{"formula": "tetragonal AgMoPO₄F₂", "sg": "I4̄", "xc": "r2SCAN+rVV10", "largest local moment [μ_B]": 0.50, "saturation magnetisation μ_0M_s [T]": 0.00, "lowest energy among non-FM spin configurations, referenced to FM [meV per magnetic atom]": -4}
{"formula": "triclinic Be₈Ni₉Cr₁₃Sn₂O₄₀", "sg": "P1̄", "xc": "r2SCAN", "largest local moment [μ_B]": 2.51, "saturation magnetisation μ_0M_s [T]": 0.17, "spin polarization ratio at the Fermi energy (absolute value) [%]": 100, "lowest energy among non-FM spin configurations, referenced to FM [meV per magnetic atom]": -24.7}
{"formula": "monoclinic TaCo₄Ge₄", "sg": "P2₁", "xc": "r2SCAN", "largest local moment [μ_B]": 1.16, "saturation magnetisation μ_0M_s [T]": 0.01, "spin polarization ratio at the Fermi energy (absolute value) [%]": 36}
{"formula": "Ni2Al2O5", "sg": "P-1", "xc": "r2SCAN+U", "largest local moment [μ_B]": 1.68, "saturation magnetisation μ_0M_s [T]": 0.00, "lowest energy among non-FM spin configurations, referenced to FM [meV per magnetic atom]": -62.2}
{"formula": "monoclinic Zn₂MnWS₆", "sg": "C2/m", "xc": "r2SCAN+rVV10", "largest local moment [μ_B]": 3.48, "saturation magnetisation μ_0M_s [T]": 0.03, "spin polarization ratio at the Fermi energy (absolute value) [%]": 9, "lowest energy among non-FM spin configurations, referenced to FM [meV per magnetic atom]": -74}
{"formula": "FeRuP3", "sg": "Pnma", "xc": "r2SCAN+rVV10", "largest local moment [μ_B]": 0.89, "saturation magnetisation μ_0M_s [T]": 0.00, "spin polarization ratio at the Fermi energy (absolute value) [%]": 0.00, "lowest energy among non-FM spin configurations, referenced to FM [meV per magnetic atom]": -29}
{"formula": "monoclinic LaHfCoSi", "sg": "P2₁/m", "xc": "r2SCAN", "largest local moment [μ_B]": 0.89, "saturation magnetisation μ_0M_s [T]": 0.14, "spin polarization ratio at the Fermi energy (absolute value) [%]": 8}
{"formula": "LiMn2Fe3O8", "sg": "P43212", "xc": "r2SCAN+U", "largest local moment [μ_B]": 3.92, "saturation magnetisation μ_0M_s [T]": 0.24, "lowest energy among non-FM spin configurations, referenced to FM [meV per magnetic atom]": -208}
{"formula": "trigonal La₇Ti₄OsO₂₁", "sg": "P3̄c1", "xc": "r2SCAN+U", "largest local moment [μ_B]": 1.32, "saturation magnetisation μ_0M_s [T]": 0.00, "lowest energy among non-FM spin configurations, referenced to FM [meV per magnetic atom]": -19}
{"formula": "Na4RuO4", "sg": "I4/m", "xc": "r2SCAN", "remark": "the magnetic order is undecided", "largest local moment [μ_B]": 0.99, "saturation magnetisation μ_0M_s [T]": 0.20, "lowest energy among non-FM spin configurations, referenced to FM [meV per magnetic atom]": 0.0}
{"formula": "tetragonal TmCrGe", "sg": "I4/mmm", "xc": "r2SCAN", "remark": "4f moments left out", "largest local moment [μ_B]": 3.26, "saturation magnetisation μ_0M_s [T]": 0.00, "spin polarization ratio at the Fermi energy (absolute value) [%]": 0.00, "lowest energy among non-FM spin configurations, referenced to FM [meV per magnetic atom]": -298}
{"formula": "MnCrF7", "sg": "C2221", "xc": "r2SCAN+U+rVV10", "largest local moment [μ_B]": 2.39, "saturation magnetisation μ_0M_s [T]": 0.00, "lowest energy among non-FM spin configurations, referenced to FM [meV per magnetic atom]": -7}
{"formula": "tetragonal Dy₂ScGe₂", "sg": "P4/mbm", "xc": "r2SCAN", "remark": "4f moments left out", "largest local moment [μ_B]": 0.15, "saturation magnetisation μ_0M_s [T]": 0.05, "spin polarization ratio at the Fermi energy (absolute value) [%]": 4, "lowest energy among non-FM spin configurations, referenced to FM [meV per magnetic atom]": 5}
{"formula": "triclinic Cu₂NiTeO₅", "sg": "P1̄", "xc": "r2SCAN+U", "largest local moment [μ_B]": 1.68, "saturation magnetisation μ_0M_s [T]": 0.00, "lowest energy among non-FM spin configurations, referenced to FM [meV per magnetic atom]": -3.5}
{"formula": "Sr2Co2ScN3", "sg": "P2/m", "xc": "r2SCAN", "largest local moment [μ_B]": 1.43, "saturation magnetisation μ_0M_s [T]": 0.00}
{"formula": "cubic K₂NaMnH₆", "sg": "Fm3̄m", "xc": "r2SCAN", "remark": "the magnetic order is undecided", "largest local moment [μ_B]": 1.59, "saturation magnetisation μ_0M_s [T]": 0.18, "lowest energy among non-FM spin configurations, referenced to FM [meV per magnetic atom]": 0.0}
{"formula": "orthorhombic Co₂TiSi", "sg": "Pnma", "xc": "r2SCAN", "remark": "the magnetic order is undecided", "largest local moment [μ_B]": 0.76, "saturation magnetisation μ_0M_s [T]": 0.00, "spin polarization ratio at the Fermi energy (absolute value) [%]": 0.00, "lowest energy among non-FM spin configurations, referenced to FM [meV per magnetic atom]": -3, "measured": "Co2TiSi (L2_1 Heusler, Fm-3m): saturation moment per atom = 0.49 μB (5 K, SQUID magnetometry)"}
{"formula": "orthorhombic Au₃IrOF₄", "sg": "Cmmm", "xc": "r2SCAN", "largest local moment [μ_B]": 0.54, "saturation magnetisation μ_0M_s [T]": 0.00, "spin polarization ratio at the Fermi energy (absolute value) [%]": 0.00, "lowest energy among non-FM spin configurations, referenced to FM [meV per magnetic atom]": -47}
{"formula": "rhombohedral Hf₄Nb₂Mn₇", "sg": "R3̄m", "xc": "r2SCAN", "largest local moment [μ_B]": 3.10, "saturation magnetisation μ_0M_s [T]": 0.15, "spin polarization ratio at the Fermi energy (absolute value) [%]": 9}
{"formula": "Li6Ni2CuN3", "sg": "R-3", "xc": "PBEsol", "largest local moment [μ_B]": 0.49, "saturation magnetisation μ_0M_s [T]": 0.00, "spin polarization ratio at the Fermi energy (absolute value) [%]": 0.00, "lowest energy among non-FM spin configurations, referenced to FM [meV per magnetic atom]": -19}
{"formula": "monoclinic Li₁₀Ni₇Co₃O₂₀", "sg": "C2/m", "xc": "r2SCAN+U", "largest local moment [μ_B]": 1.00, "saturation magnetisation μ_0M_s [T]": 0.00, "lowest energy among non-FM spin configurations, referenced to FM [meV per magnetic atom]": -4}
{"formula": "trigonal Be₂V(PO₄)₂", "sg": "P3̄", "xc": "r2SCAN+U", "largest local moment [μ_B]": 2.37, "saturation magnetisation μ_0M_s [T]": 0.00, "lowest energy among non-FM spin configurations, referenced to FM [meV per magnetic atom]": -2}
{"formula": "monoclinic CrTi₃Se₆S₂", "sg": "C2/m", "xc": "r2SCAN+rVV10", "remark": "the magnetic order is undecided", "largest local moment [μ_B]": 2.61, "saturation magnetisation μ_0M_s [T]": 0.00, "spin polarization ratio at the Fermi energy (absolute value) [%]": 0.00, "lowest energy among non-FM spin configurations, referenced to FM [meV per magnetic atom]": -1}
{"formula": "trigonal Sr₂LuMn₂FeO₉", "sg": "P3̄c1", "xc": "r2SCAN+U", "largest local moment [μ_B]": 3.88, "saturation magnetisation μ_0M_s [T]": 0.77, "lowest energy among non-FM spin configurations, referenced to FM [meV per magnetic atom]": 1}
{"formula": "VH2", "sg": "I4/mmm", "xc": "r2SCAN", "largest local moment [μ_B]": 1.31, "saturation magnetisation μ_0M_s [T]": 0.00, "spin polarization ratio at the Fermi energy (absolute value) [%]": 0.00, "lowest energy among non-FM spin configurations, referenced to FM [meV per magnetic atom]": -139}
{"formula": "monoclinic NiMoO₃", "sg": "Pm", "xc": "r2SCAN+U", "largest local moment [μ_B]": 1.68, "saturation magnetisation μ_0M_s [T]": 0.44, "spin polarization ratio at the Fermi energy (absolute value) [%]": 100, "lowest energy among non-FM spin configurations, referenced to FM [meV per magnetic atom]": -46}
{"formula": "monoclinic Ta₂MoO₇", "sg": "Cm", "xc": "r2SCAN+U", "remark": "the magnetic order is undecided", "largest local moment [μ_B]": 1.09, "saturation magnetisation μ_0M_s [T]": 0.06, "lowest energy among non-FM spin configurations, referenced to FM [meV per magnetic atom]": -14}
{"formula": "trigonal CdZn₄O₅", "sg": "P3m1", "xc": "r2SCAN", "largest local moment [μ_B]": 0.23, "saturation magnetisation μ_0M_s [T]": 0.00, "spin polarization ratio at the Fermi energy (absolute value) [%]": 60, "lowest energy among non-FM spin configurations, referenced to FM [meV per magnetic atom]": 16}
{"formula": "L10 NiPd", "sg": "P4/mmm", "xc": "r2SCAN", "largest local moment [μ_B]": 0.96, "saturation magnetisation μ_0M_s [T]": 0.55, "spin polarization ratio at the Fermi energy (absolute value) [%]": 80, "lowest energy among non-FM spin configurations, referenced to FM [meV per magnetic atom]": 59}
{"formula": "orthorhombic CuCoIn₂Se₅", "sg": "Cmcm", "xc": "r2SCAN+rVV10", "largest local moment [μ_B]": 1.66, "saturation magnetisation μ_0M_s [T]": 0.00, "spin polarization ratio at the Fermi energy (absolute value) [%]": 0.00, "lowest energy among non-FM spin configurations, referenced to FM [meV per magnetic atom]": -42}
{"formula": "CaMnTe2", "sg": "P4/nmm", "xc": "r2SCAN", "largest local moment [μ_B]": 4.23, "saturation magnetisation μ_0M_s [T]": 0.00, "lowest energy among non-FM spin configurations, referenced to FM [meV per magnetic atom]": -339.8}
{"formula": "CaMnHf2Se6", "sg": "P-1", "xc": "r2SCAN", "largest local moment [μ_B]": 4.17, "saturation magnetisation μ_0M_s [T]": 0.00, "lowest energy among non-FM spin configurations, referenced to FM [meV per magnetic atom]": -75}